Calculated properties

At the MACE-MPA-0 (machine-learned potential) level, Li6NiCl8 in Fm-3m shows a volume of 18.2 Å³/atom. At the GGA-PBE level, FeNi4 in C2/m (-0.8% uniaxial strain along [100]) shows a lattice constant a of 8.230 Å, a lattice constant b of 2.492 Å, a lattice constant c of 6.132 Å, a density of 8.772 g/cm³, a mean distance to the nearest neighbour of 2.475 Å and a shortest distance from Fe to its first shell of neighbours of 2.476 Å. When unstrained Fe0.2Ni0.8 (alloy, fcc, Fm-3m) is measured, the density is 8.65 g/cm³ (298 K). According to GGA-PBE, Co2GeSi in P21/m has a volume of 12.5 Å³/atom. At the revPBE level, AuCuSn8 in C222 (remark: doubtful: it includes the strain energy of another functional's geometry) shows an energy of formation of 0.00 eV/atom. At the GGA-PBEsol level, HfCoNiSi2 in I-4m2 (+1% uniaxial strain along [110], other dimensions held) shows a density of states within about 0.2 eV of the Fermi level of 0.668 states/eV per atom, a spin polarisation near the Fermi level of 3.27 %, a largest spin moment on one atom of 0.369 μB, an energy relative to the unstrained cell of 0.955 meV/atom and a uniaxial stress, positive in tension of 2.846 GPa. At the GGA-PBE level, B2 NiAl (under 4 GPa pressure) shows a volume of 11.8 Å³/atom. Experimentally, NiAl (Pm-3m) at ambient pressure has a volume of 11.96 Å³/atom (diffraction). According to GGA-PBE, CaMgCuS3 in P-6 (ε_[0001] = +3%, uniaxial) has a volume of 21.5 Å³/atom. At the PET-OMAD-S (machine-learned potential) level, PbSiGe2 in P-4m2 (at the lattice parameters of SnSiGe2) shows a shear modulus (Hill average) of 23.25 GPa, a Young's modulus (Hill average) of 62.51 GPa, an elastic constant C11 of 103.5 GPa, an elastic constant C12 of 47.11 GPa, an elastic constant C13 of 52.19 GPa and an elastic constant C33 of 91.87 GPa.